DFT-r2SCAN run on Te [No. 12] finished: density of states within about 0.4 eV of the Fermi level = 0.519 states/eV per atom
DFT-PBE run on Pb4Zn2SeTe5 [No. 6] finished: shortest distance from Zn to its first shell of neighbours = 2.588 Å, longest distance from Zn to its first shell of neighbours = 2.740 Å
Stillinger-Weber (force field) run on HgZnSe2 [No. 160] finished: volume = 25.3 Å³ per atom
DFT-PBEsol run on Fe5Co2MnNi2 [No. 123] finished: net moment = 1.88 μB per atom
PET-OMat-S (machine-learned potential) run on InSn5 [No. 22], ε_biax = +1% in the (001) plane finished: volume = 28.5 Å³ per atom
DFT-PBE run on SnGeSi2O8 [No. 5], +2% [100] uniaxial strain finished: hole mass (harmonic mean over directions) = 3.449 m_e, energy relative to the unstrained cell = 0.463 meV/atom, uniaxial stress, positive in tension = 0.623 GPa
DFT-PBEsol run on rutile-type MnF2 (remark: not the ground state) finished: largest spin moment on one atom = 4.176 μB [expt.: ordered moment = 5 μB (rutile, for Mn)]
DFT-PBEsol run on ZrSi2 [No. 70], ε_biax = -3% in the (001) plane finished: lattice constant a = 4.911 Å, lattice constant b = 8.331 Å, lattice constant c = 9.020 Å, density = 5.306 g/cm³, mean distance to the nearest neighbour = 2.635 Å, shortest distance from Zr to its first shell of neighbours = 2.683 Å [expt.: unstrained ZrSi2 (Cmcm): density = 4.9 g/cm³ (300 K)]
DFT-PBE run on MnPO3, ultrathin sheet (remark: not the ground state) finished: mean distance to the nearest neighbour = 1.705 Å, height between the outermost atoms = 2.696 Å, lattice constant a = 5.178 Å, mean distance from the O site to its first shell of neighbours = 1.563 Å
rigid-ion Morse (force field) run on BaCaTi2O6 [No. 225], ε_biax = +3% in the (110) plane finished: lowest optical phonon at the zone centre (negative if imaginary) = 13.51 cm⁻¹
DFT-r2SCAN run on MoPAs [Cm] finished: volume = 15.8 Å³ per atom
DFT-PBE run on Al2SeS, ultrathin sheet (remark: doubtful) finished: ionization potential = 5.97 eV
GFN1-xTB (tight binding) run on WMo2ReSe8, sheet finished: density of states within about 0.2 eV of the Fermi level = 0.364 states/eV per atom
DFT-PBE run on TlPbI3 [Cmcm] (remark: without LO-TO splitting) finished: top optical phonon = 97 cm⁻¹
PBE+D3(BJ) run on WMoTe4 [No. 6], -3% equibiaxial strain in (001), other strain components zero finished: density of states within about 0.4 eV of the Fermi level = 0.321 states/eV per atom, mean in-plane stress, positive in tension = -6.516 GPa
DFT-PBEsol run on Sc2InGaO6 [R3] finished: volume = 11.4 Å³ per atom
DFT-r2SCAN run on PbSrHf2O6 [P4/mmm], on the lattice of BaSrHf2O6 finished: calculated band gap = 3.85 eV
DFT-r2SCAN run on ZrTiSi4 [No. 22], +1% [001] uniaxial strain finished: density of states within about 0.2 eV of the Fermi level = 0.329 states/eV per atom
DFT-PBE run on GeSi5 [No. 157], in the SnSi5 lattice finished: lowest optical phonon at the zone centre (negative if imaginary) = 99.37 cm⁻¹
PET-OMAD-S+D3(BJ) (machine-learned potential) run on In4Se3S [No. 164], P-3m1 ordered phase, 0% dissimilar pairs finished: energy of formation = -0.46 eV per atom
DFT-PBEsol run on CaAgGaSb2 [No. 156], ε_biax = +0.5% in the (10-10) plane finished: calculated band gap = 0.00 eV
rev-vdW-DF2 run on W2SeTe3 [No. 156], -4.5% [1-100] uniaxial strain (remark: doubtful) finished: energy relative to the unstrained cell = 23.85 meV/atom
MACE-MPA-0 (machine-learned potential) run on NaCl-type RbH, ε_biax = -2% in the (001) plane finished: volume = 26.1 Å³ per atom [expt.: unstrained RbH (Fm-3m): volume = 27.50 Å³/atom (diffraction)]
DFT-PBE run on YNi2B2C [I4/mmm], +1.5% biaxial strain in the (110) plane finished: calculated band gap = 0.00 eV [expt.: unstrained YNi2B2C (I4/mmm): band gap = 0 eV (a metal, no gap)]